InGaO2 (P3m1), sheet, 1 layer
functional: MACE-MPA-0 (machine-learned potential)
remark: doubtful: it includes the strain energy of another functional's geometry
ΔE$_{f}$: -1.44 eV per atom

Al$_{5}$GaP$_{3}$As$_{3}$ (P3m1, #156), point defect Ga$_\text{Al}^{×}$ (site 3 of 5), 48-atom cell
functional: HSE06@PBE
computed maximum bandgap in the neighbourhood of the Fermi energy: 1.995 eV
computed E$_{LUMO}$ − E$_{HOMO}$: 1.995 eV

ordered InSe$_{0.5}$S$_{0.5}$ (Cm, #8), sheet, 2 layers
functional: PBE+D3(BJ)
avg. NN distance r$_{NN}$: 2.578 Å
z$_{max}$ − z$_{min}$ of the atomic positions: 13.67 Å
average spacing between adjacent layers: 8.210 Å

B2 PdCu
functional: DFT (r2SCAN)
atomic volume: 13.3 Å^3/atom
experiment: volume = 13.34 Å³/atom (diffraction)